Calculated properties

With PBE, we obtain for Cl substituting for S (site 1 of 4) in HfSnS4 [P3m1] (1 in 16) (remark: doubtful) a net magnetic moment of the simulation cell (spin only) of 0.330 μB and a largest atomic spin magnetic moment of 0.097 μB.
Calculations on CdZn3O4 [Amm2] with HSEsol yield a calculated largest energy gap near the Fermi level of 1.821 eV and a calculated energy separation between the highest filled and lowest empty states of 1.821 eV. As measured, CdZn3O4 (alloy, P63mc) has a band gap of 2.46 eV (film, near-band-edge luminescence).